DFT (r2SCAN) predicts that indium(I) oxide (space group I4$_{1}$/acd, no. 142) has an average volume per atom of 23 Å^3/atom.

r²SCAN+U predicts that Fe$_{2}$ScVO$_{6}$ (space group R3, no. 146) has a ΔH$_{f}$ of -2.4 eV atom⁻¹.

DFT (r2SCAN) predicts that MgTi4Fe2 (space group I4/mmm) has a net magnetic moment μ of 0.0 μ_B/atom.

DFT (PBEsol) predicts that Mo(N$_{3}$)$_{3}$ (space group Pm$\bar{3}$m, no. 221) has a calculated density of 1.43 g cm⁻³, a decomposition energy ΔE$_{d}$ (compound minus competing phases) of 488 meV/atom and an electronic DOS g(E$_{F}$) of 0.20 per eV per atom.

DFT (r2SCAN) predicts that the (011) surface of ScTaB4 (space group Immm) has a γ$_{surf}$ of 2.9 J/m^2.

DFT (r2SCAN) gives Hf$_{7}$SiO$_{16}$ (space group P1, no. 1) an average volume per atom of 11 Å^3/atom.

r²SCAN+U predicts that T′-phase neodymium cuprate (remark: 4f moments left out) has a maximum local magnetic moment of 0.56 Bohr magnetons, a spontaneous magnetization of 0.00 T and an energy advantage of parallel spin alignment over the best alternative arrangement of -160.7 meV per magnetic atom. As measured, it has an ordered moment of 1.3 μB (for Nd, roughly, at 0.4 K, by neutron scattering, on a single crystal).

hybrid DFT (HSE06) gives CuCrS2 (space group R3m) a calculated bandgap of 1.5 eV. Experiment gives CuCrS2 (R3m) a band gap of 0.83 eV (nanostructure, UV-vis-NIR absorption).

r²SCAN+rVV10 gives neodymium disulfide (space group P2$_{1}$/c, no. 14) a ΔH$_{f}$ of -2.1 eV atom⁻¹. When NdS2 (phase not stated) is measured, the formation enthalpy is -138.8 kcal/mol, or -2.006 eV/atom (298 K).

r²SCAN+rVV10 predicts that Mg$_{2}$(BO$_{3}$)(OH) (space group Ama2, no. 40) has a net magnetic moment μ of 0.0 μ_B/atom.

r²SCAN+U predicts that NiPd$_{2}$O$_{5}$ (space group P$\bar{1}$, no. 2) has a net magnetic moment μ of 0.0 μ_B/atom.

DFT (r2SCAN) predicts that Co$_{2}$Al$_{3}$Si (space group P4/nmm, no. 129) has a rigidity modulus of 24 GPa and a modulus of elasticity of 68 GPa.